{"compound": "Zn4Cu intermetallic", "space_group": "I4/mmm", "method": "MACE-MPA-0 (machine-learned potential)", "volume [Å³/atom]": 14.0}
{"compound": "half-Heusler titanium nickel tin", "method": "LDA", "volume [Å³/atom]": 16.3, "expt.": "volume = 17.44 Å³/atom (diffraction)"}
{"compound": "CrB-type yttrium monosilicide", "method": "r²SCAN", "volume [Å³/atom]": 21.7}
{"compound": "rubidium silver sulfide RbAgS", "space_group": "P6_3/mmc", "method": "SCAN", "volume [Å³/atom]": 26.8}
{"compound": "Nb4Mo", "space_group": "I4/m", "method": "PBEsol", "volume [Å³/atom]": 17.0}
{"compound": "Mg4PdTl intermetallic", "space_group": "I422", "method": "PET-OMat-S (machine-learned potential)", "volume [Å³/atom]": 21.5}
{"compound": "ordered Ba0.5Sr0.5AuSi2P3", "space_group": "Pm", "method": "PBEsol", "volume [Å³/atom]": 22.0}
{"compound": "Ge2BiGaTe5", "space_group": "Cm", "method": "HSE06", "volume [Å³/atom]": 31.7}